Calculated properties

Within r2SCAN+rVV10, BeHg4Te5 [No. 82] is found to have a cell volume per atom of 31.7 Å3/atom.
Within DFT (r2SCAN), V3Ta2Si3 [No. 108] is found to have a cell volume per atom of 14.1 Å3/atom.
AlAg3 [No. 59] was studied in DFT (r2SCAN), where its cell volume per atom equals 16.6 Å3/atom.
Within DFT (r2SCAN), Fe4GaAl3 [Pmmm] is found to have a cell volume per atom of 12.8 Å3/atom.
Within r2SCAN+U, Ti2CrO6 [No. 2] is found to have a cell volume per atom of 10.7 Å3/atom.
Within DFT (r2SCAN), MnAl3 [Pnma] (no spin) is found to have a cell volume per atom of 14.5 Å3/atom.
V4Ta11 [No. 136] was studied in MS2, where its cell volume per atom equals 16.7 Å3/atom.
Within hybrid DFT (HSE06), Ca2GdO3 [P-3m1] is found to have a cell volume per atom of 14.0 Å3/atom.
SnAg2Se2S [No. 36] was studied in DFT (r2SCAN), where its cell volume per atom equals 26.6 Å3/atom.
Experiment gives Ni2MgSb (Fm-3m) a volume of 13.84 Å³/atom (diffraction). Within DFT (r2SCAN), Ni2MgSb [No. 225] is found to have a cell volume per atom of 14.3 Å3/atom.
Within DFT (r2SCAN), Zr4BN2 [No. 12] is found to have a cell volume per atom of 14.8 Å3/atom.
Within DFT (r2SCAN), Hg3Mg2Se5 [No. 119] is found to have a cell volume per atom of 28.1 Å3/atom.
SnCuHo3S7 [No. 173] was studied in hybrid DFT (HSE06), where its cell volume per atom equals 21.0 Å3/atom.
CaCs2I4 [No. 139] was studied in DFT (r2SCAN), where its cell volume per atom equals 51.8 Å3/atom.
Within hybrid DFT (HSE06), Ta3BiO9 [No. 11] is found to have a cell volume per atom of 13.0 Å3/atom.
Within r2SCAN+rVV10, Bi2Na5Cs [No. 156] is found to have a cell volume per atom of 36.5 Å3/atom.